Simulation summary

[LDA] CsCl-type caesium auride, compare: structure: volume in LDA = 32.93 Å³ per atom, formation energy in LDA = -0.188 eV per atom; vs lab value: volume 38.60 Å³/atom (293 K, diffraction)
[r2SCAN+rVV10] As1 Nd5 Te4 [I4/mmm]: density = 7.04 g/cm³, energy above competing phases = 25 meV/atom, states at Fermi level = 0.40 per eV per atom
[r2SCAN+rVV10] Ac3 In1 S6 [Cmc21]: density = 5.63 g/cm³, energy above competing phases = 16 meV/atom, cohesive energy = 5.36 eV/atom
[r²SCAN] La2Rh2Sn [C2/c], (101) surface: surface energy = 0.93 J/m2
[r²SCAN] F6 Pd1 Sn1 [R-3]: largest atomic moment = 1.46 μB, magnetisation = 0.00 T, lead of parallel spins over the best other order = -5 meV per magnetic atom
[HSE06] Sr3Ta2O8 [C2/c]: formation energy = -3.07 eV/atom
[r²SCAN] Ag5 Al2 Mg1 [Immm]: volume = 18.5 Å³/atom
[PET-MAD, in a cluster expansion on structures that the potential relaxed and DFT didn't] Ti4InAlN2 [P-3m1], pair: Al In: share of antisites at 1000 K by a learned potential's cluster expansion = 50 %, ordering energy by a learned potential's cluster expansion = -6 meV per atom
[HSE06 with spin-orbit coupling] Y4O4S3 [Amm2]: calculated band gap = 3.09 eV
[r²SCAN] Cd1 Cu2 S1 Se3 Sn1 [Cm]: bulk modulus = 63 GPa
[r2SCANh] beryllium aluminium oxide (BeAl2O4) [Pnma]: net magnetic moment = 0.00 μB/atom
[r2SCAN+rVV10] FeSbS [P21/c]: bulk modulus = 134 GPa